With r2SCAN+SOC, we obtain for KAcPb2Se4 (I4/mmm) an atomic volume of 31.2 Å³ per atom.

With GFN1-xTB (tight binding), we obtain for Cu$_3$AgCl$_4$ (I$\bar{4}$2m, tetragonal) (+0.8% biaxial strain in the (001) plane) a wavenumber of the lowest-lying optical phonon at the Brillouin zone centre (negative if imaginary) of 57.04 cm^-1.

With GGA-PBEsol, we obtain for Heusler NbRu2Ga (Fm-3m) (remark: doubtful) an EPC constant λ of 0.076 and an electronic mean free path at T = 300 K of 30.16 nm.

With optB88-vdW, we obtain for Sr$_2$Cu$_2$CoO$_2$S$_2$ (I4/mmm, tetragonal) a net spin moment of 0.21 μ_B/atom.

With PET-MAD-S 1.6 (machine-learned potential), we obtain for RbKPdBr$_4$ (Pmmm, orthorhombic) (at 3 GPa) an atomic volume of 30.3 Å³ per atom.

Calculations on LaRhIn$_2$ (Cmcm, orthorhombic) with HSE yield a wavenumber of the lowest-lying optical phonon at the Brillouin zone centre (negative if imaginary) of 75.27 cm^-1.

With SevenNet-l3i5 (machine-learned potential), we obtain for Mg$_3$Pt$_2$Ag (P4/mmm, tetragonal) (remark: without LO-TO splitting) a highest Γ-point phonon frequency of 301 cm^-1.

With GGA-PBEsol, we obtain for TiNbMoPt (F-43m) (on the lattice of TiNbMoCo) a computed energy gap of 0.00 eV.

With r²SCAN, we obtain for PbTaNbO$_6$ (Cm, monoclinic) an atomic volume of 14.9 Å³ per atom.

With OFR2, we obtain for ScNbGe (P4/nmm) a formation enthalpy of -0.69 eV/atom.

With GGA-PBEsol, we obtain for In$_2$AlAs$_3$ (P3m1, trigonal) a computed energy gap of 0.17 eV.

Calculations on GeSiC2 (P-6m2) (at 1.5 GPa) with r2SCAN+D3(BJ) yield a volume strain ε$_V$ of -4.519 %.

With GGA-PBEsol, we obtain for MgCdS2 (P3m1) (-2% uniaxial strain along [1-100]) an energy relative to the unstrained structure of 1.453 meV per atom and a uniaxial stress (+ tensile, − compressive) of -0.940 GPa.

Calculations on LaCuAuAg (R3m, rhombohedral) with r²SCAN yield a formation enthalpy of -0.38 eV/atom.

With MACE-MPA-0 (machine-learned potential), we obtain for MgRh$_3$B (Amm2, orthorhombic) a VRH shear modulus G of 50.64 GPa, a Hill-averaged Young's modulus of 138.3 GPa, a Poisson's ratio (Voigt–Reuss–Hill average) of 0.366, an isotropic aggregate V$_P$ of 5.334 km s⁻¹, a speed of sound (shear waves, polycrystal) of 2.453 km s⁻¹ and a θ$_D$ from the mean sound velocity of 345.0 K.

With r²SCAN, we obtain for Fr2KScI6 (Fm-3m) a calculated density of 4.444 g/cc, a mean nearest-neighbour (NN) spacing of 3.235 Å, a cell length a of 12.45 Å and a mean distance d$_{avg}$ of the 6 nearest atoms from the Sc site of 2.885 Å.

Calculations on TiAg (Pmma, orthorhombic) with LDA (remark: doubtful) yield an atomic volume of 15.8 Å³ per atom. In experiments on TiAg (P4/mmm), the volume is 17.17 Å³/atom (diffraction).

Calculations on AlPd$_2$ (I4/mmm, tetragonal) with r²SCAN (remark: without LO-TO splitting) yield a highest Γ-point phonon frequency of 313 cm^-1.

Calculations on SrRuIrAs2 (I-4m2) with r²SCAN yield an atomic volume of 20.2 Å³ per atom.

Calculations on Co$_2$FeSi (Fm$\bar{3}$m, cubic) (+2.25% biaxial strain in the (001) plane) with r²SCAN yield a calculated density of 7.454 g/cc, a mean nearest-neighbour (NN) spacing of 2.445 Å, a distance from silicon to the closest atom in its first coordination shell of 2.445 Å, a longest center-to-vertex distance in the Si coordination polyhedron of 2.445 Å and a perpendicular strain ε$_⊥$ along the (001) normal of -2.061 %.

Calculations on Pt$_3$Cu$_5$ (R$\bar{3}$m, rhombohedral) with HSE yield an atomic volume of 13.4 Å³ per atom.

With r²SCAN, we obtain for Ba2Ga4Te5Se3 (Pm) (remark: doubtful) a harmonic mean of the directional hole effective masses of 0.696 m_0.

With r2SCAN+rVV10, we obtain for Ru5Ge2Si3 (P4/mmm) an atomic volume of 12.8 Å³ per atom.

Calculations on PtNi$_3$ (R$\bar{3}$m, rhombohedral) (+1.5% shear strain between [1-100] and [0001]) with HISS (remark: doubtful: the cell isn't fully relaxed) yield a D(E) averaged from about 0.2 eV below to about 0.2 eV above E$_F$ of 0.172 states/eV per atom, a spin polarization near the Fermi level of 36.89 %, a highest spin magnetic moment among all atomic sites of 1.212 Bohr magnetons, an energy relative to the unstrained structure of -10.88 meV per atom and a shear stress τ of -0.682 GPa.

Calculations on In$_2$Al$_2$N$_3$As (R3m, rhombohedral) with PBEsol+SOC yield a D(E) averaged from about 0.2 eV below to about 0.2 eV above E$_F$ of 0.158 states/eV per atom.

With DD-r2SCANH, we obtain for NaRa$_2$O$_6$Br (Fm$\bar{3}$m, cubic) a computed direct band gap of 3.838 eV.

With GGA-PBEsol, we obtain for copper monoxide (P4$_2$/mmc, tetragonal) (-2.4% uniaxial strain along [100], other dimensions held) (remark: without LO-TO splitting) a highest Γ-point phonon frequency of 554 cm^-1. In the lab, unstrained CuO (monoclinic tenorite, C2/c) shows a highest zone-centre phonon of 633.5 cm⁻¹ (powder, in situ Raman).

Calculations on rock salt yttrium(III) nitride (Fm$\bar{3}$m, cubic) (+3.6% shear strain between [001] and [110]) with rVV10 (remark: without LO-TO splitting) yield a highest Γ-point phonon frequency of 192 cm^-1.

Calculations on PbSnTe$_2$ (R3m, rhombohedral) (+1.2% uniaxial strain along [1-100]) with optB88-vdW yield a computed energy gap of 0.33 eV.

With GGA-PBEsol, we obtain for GaAl$_3$AsSb$_3$ (Amm2, orthorhombic) a formation enthalpy of -0.15 eV/atom.

Calculations on SnGe2 (I41/amd) with vdW-DF-C09 yield a D(E) averaged from about 0.2 eV below to about 0.2 eV above E$_F$ of 0.071 states/eV per atom.

Calculations on Sr$_2$Li$_2$SSeF$_2$ (P4mm, tetragonal) with r²SCAN (remark: without LO-TO splitting) yield a highest Γ-point phonon frequency of 449 cm^-1.